Calculated properties

- NiSi2 [Fm-3m]: r2SCAN density of electronic states g(E) within roughly 0.2 eV on either side of the Fermi level 0.271 states/eV per atom, mean Fermi speed 6.649 10⁵ m/s
- Sr2CaHf3O9 [P4/mmm]: SevenNet-l3i5 (machine-learned potential) E_form -3.33 eV atom⁻¹
- magnesium zinc oxide MgZnO2 [P-6m2], -1.5% biaxial (10-10) strain at constant perpendicular cell length: PBEsol mean nearest-neighbor separation 1.991 Å, shortest center-to-vertex distance in the Zn coordination polyhedron 1.991 Å, longest Zn bond length in the first coordination shell 2.108 Å
- Cr6Ni16Si7 [Fm-3m]: PBE unit-cell edge length a 11.00 Å
- yttrium platinum lead phosphide YPt2PbP [P4/nmm]: PET-MAD-S 1.6 (machine-learned potential) (remark: without LO-TO splitting) highest phonon wavenumber at q = 0 (without LO–TO splitting) 288 cm⁻¹
- tantalum iridium oxide TaIrO4 [Cmmm]: r2SCAN (remark: doubtful: it includes the strain energy of another functional's geometry) E_form -2.01 eV atom⁻¹
- gallium aluminum nitride GaAlN2 [P3m1], -0.75% [11-20] uniaxial strain: LDA volume 10.7 Å³/atom
- FeNi3GaAl3 [P4mm]: WC density of electronic states g(E) within roughly 0.2 eV on either side of the Fermi level 0.585 states/eV per atom
- BST50 (BaSrTi2O6) [Fm-3m], -3% [111] uniaxial strain: CHGNet 0.3.0 (machine-learned potential) energy difference ΔE with respect to the unstrained lattice 8.342 meV per atom, applied uniaxial stress (σ > 0 for tension) -7.215 GPa
- CoNiSi2 [P4mm], on the lattice of PtNiSi2: LDA calculated E_g 0.00 eV
- titanium iron telluride TiFeTe [F-43m]: MACE-MPA-0 (machine-learned potential) bulk elastic modulus 186 GPa
- CsBr [F-43m]: MACE-MPA-0+D3(BJ) (machine-learned potential) E_form -1.88 eV atom⁻¹; vs experiment: CsBr (Pm-3m): formation enthalpy = -2.103 eV/atom (298.15 K, evaluated thermochemical data)
- hexagonal GeSb4Te7 [P-3m1]: GLLB-SC calculated E_g^dir 0.326 eV
- gallium indium nitride GaIn2N3 [P-3m1]: PBE0@PBE calculated E_g^dir 1.882 eV
- magnesium tin antimonide Mg14SnSb [Amm2], ε_biax = -2.4% in the (001) plane: PBEsol longest Sn bond length in the first coordination shell 3.317 Å, strain along the (001) plane normal 1.716 %
- lanthanum cobalt vanadium oxide La2CoVO6 [P21/c]: PBE+U volume 12.5 Å³/atom
- AlB5N6 [P-62m], at 0.5 gigapascals: GFN1-xTB (tight binding) (remark: doubtful) electron effective mass 1.19 m_0
- gallium aluminum phosphide GaAl4P5 [Imm2], at 1.5 gigapascals: PET-OMAD-S (machine-learned potential) volume 20.0 Å³/atom
- intermetallic Mo2RuCuAl8 [Pmm2]: PBEsol density of electronic states g(E) within roughly 0.4 eV on either side of the Fermi level 0.470 states/eV per atom
- Rb4STe [R-3m]: PBE calculated E_g^dir 1.864 eV
- NaLaSn2O6 [C2/m]: HSE06@PBE calculated E_g 3.89 eV
- tungsten diselenide (WSe2), freestanding sheet, under an in-plane biaxial strain of +0.5%: SevenNet-l3i5 (machine-learned potential) (remark: without LO-TO splitting) highest phonon wavenumber at q = 0 (without LO–TO splitting) 292 cm⁻¹
- tantalum niobium oxide Ta3NbO10 [Amm2]: PBEsol longest Nb bond length in the first coordination shell 1.987 Å
- intermetallic Au3La [Fm-3m], fixed Mg3La cell: PBEsol+SOC mean Fermi speed 7.082 10⁵ m/s
- BN [P-6m2], +3% biaxial strain in the (0001) plane: r²SCAN+rVV10 strain along the (0001) plane normal 0.106 %
- niobium molybdenum sulfide NbMoS4 [Pm]: optB88-vdW E_form -1.17 eV atom⁻¹
- AlB2N3 [Cm]: rev-vdW-DF2 shortest center-to-vertex distance in the Al coordination polyhedron 1.771 Å, longest Al bond length in the first coordination shell 1.995 Å
- intermetallic NbGa2 [P6222]: PBE density of electronic states g(E) within roughly 0.2 eV on either side of the Fermi level 0.712 states/eV per atom
- TaMo [Pm-3m]: optB88-vdW volume 16.8 Å³/atom
- cubic aluminum phosphide: PBE G_VRH 48.70 GPa, Young's modulus E in the Hill approximation 121.8 GPa, elastic modulus C11 126.1 GPa, elastic modulus C12 59.03 GPa, elastic modulus C44 62.53 GPa
- TiMoS2Se2 [P3m1]: PET-OMAD-S (machine-learned potential) (remark: doubtful: it includes the strain energy of another functional's geometry) E_form -0.97 eV atom⁻¹
- magnesium zinc oxide Mg3ZnO4 [C2/c]: TPSS (remark: doubtful: it includes the strain energy of another functional's geometry) energy relative to the C2/m ordering with 42% unlike pairs 0.016 meV per atom